Simulation summary

Task: estimate the DFT-r2SCAN result for GeTaSi2C3Sn in Cm.
Answer: volume 15 Å³/atom

Task: estimate the DFT-HSE06 result for hexagonal MoN5Nb4 in P-6m2.
Answer: volume 10 Å³/atom

Task: estimate the DFT-r2SCAN result for LuCoIrGe2 in I-4m2.
Answer: volume 16 Å³/atom

Task: estimate the vdW-DF-cx result for ScSb3Se2Te4 in R3m.
Answer: volume 29 Å³/atom

Q: What does revTPSS give for MgZr2Rh in P4mm (at 6 GPa)?
A: The volume is 18 Å³/atom.

Task: estimate the vdW-DF3-opt1 result for coesite (silica) in C2/c (biaxial ε_∥ = +0.5%, (010) plane).
Answer: volume 12 Å³/atom
In the lab, unstrained SiO2 (C2/c) shows a volume of 11.38 Å³/atom (diffraction).

Q: What does MS-PBEl give for Ca3SnPb2Se6 in C2/m?
A: The volume is 28 Å³/atom.

Q: What does DFT-PBEsol give for MgCdSe2 in P1?
A: The volume is 26 Å³/atom.

Task: estimate the DFT-HSE06 result for orthorhombic In2NbRh4Ta3 in Amm2.
Answer: volume 17 Å³/atom

Task: estimate the PET-OMAD-S+D3(BJ) (machine-learned potential) result for GaAl2P3 in P3m1.
Answer: volume 20 Å³/atom

Task: estimate the optB88-vdW result for orthorhombic HfN3Ti2 in Immm.
Answer: volume 10 Å³/atom

Task: estimate the DFT-r2SCAN result for Cu2ZnSnS4 in I-4.
Answer: volume 20 Å³/atom
Experiment gives it a volume of 20.02 Å³/atom (293 K, diffraction).

Task: estimate the DFT-PBEsol result for rhombohedral AgN2NaO6 in R-3.
Answer: volume 13 Å³/atom

Task: estimate the DFT-r2SCAN result for tetragonal Os2P2Y in I4/mmm.
Answer: volume 16 Å³/atom

Q: What does DFT-PBEsol give for monoclinic AgCu3Ir in Cm (remark: doubtful: it relaxed to a cell whose proportions differ from the given one's by over 8%)?
A: The volume is 13 Å³/atom.

Task: estimate the TM result for rhombohedral AlAs3PSb3 in R3m (remark: doubtful: it relaxed to a cell whose proportions differ from the given one's by over 8%).
Answer: volume 31 Å³/atom

Task: estimate the DFT-r2SCAN result for orthorhombic ordered Ba0.75Sr0.25O2 in Imm2.
Answer: volume 20 Å³/atom

Q: What does AM05 give for rhombohedral Cd5PbS6 in R3?
A: The volume is 26 Å³/atom.

Task: estimate the PET-MAD-S 1.6 (machine-learned potential) result for tetragonal Ag2CdS4Zr in I-42m (biaxial ε_∥ = -0.5%, (100) plane).
Answer: volume 25 Å³/atom

Q: What does DFT (LDA) give for tetragonal La2O2Zn in I4/mmm?
A: The volume is 21 Å³/atom.

Task: estimate the DFT-PBEsol result for orthorhombic As3Mg2Na4SbZn2 in Fmm2.
Answer: volume 23 Å³/atom

Q: What does MACE-MPA-0 (machine-learned potential) give for cubic NbTiVW in F-43m (under 6 GPa)?
A: The volume is 16 Å³/atom.

Task: estimate the DFT (LDA) result for tetragonal CGe2Si in P-4m2 (under 12 GPa).
Answer: volume 15 Å³/atom

Q: What does DFT-PBEsol give for tetragonal ordered BeSe0.5Te0.5 in I-42d?
A: The volume is 19 Å³/atom.

Task: estimate the DFT-r2SCAN result for Y2In2S in R-3m (+2% biaxial strain in the (0001) plane).
Answer: volume 27 Å³/atom

Task: estimate the DFT-HSE06 result for trigonal HfN3NbZr in P3m1.
Answer: volume 11 Å³/atom

Q: What does rMS-RPBEl give for tetragonal AlCInZr2 in P4/mmm?
A: The volume is 17 Å³/atom.

Task: estimate the EAM (force field) result for tetragonal Ag2Cu3Ta in P4mm (under 8 GPa) (remark: doubtful: it relaxed to a cell whose proportions differ from the given one's by over 8%).
Answer: volume 14 Å³/atom

Q: What does DFT-r2SCAN give for monoclinic Ag5Au2 in C2/m?
A: The volume is 17 Å³/atom.

Q: What does DFT-PBEsol give for B2 cobalt aluminide in Pm-3m (biaxial ε_∥ = +3%, (111) plane)?
A: The volume is 12 Å³/atom.

Task: estimate the DFT-PBEsol result for ScTl2InCl6 in R3.
Answer: volume 30 Å³/atom

Q: What does BEEF-vdW give for trigonal AsGeMo in P3_212?
A: The volume is 16 Å³/atom.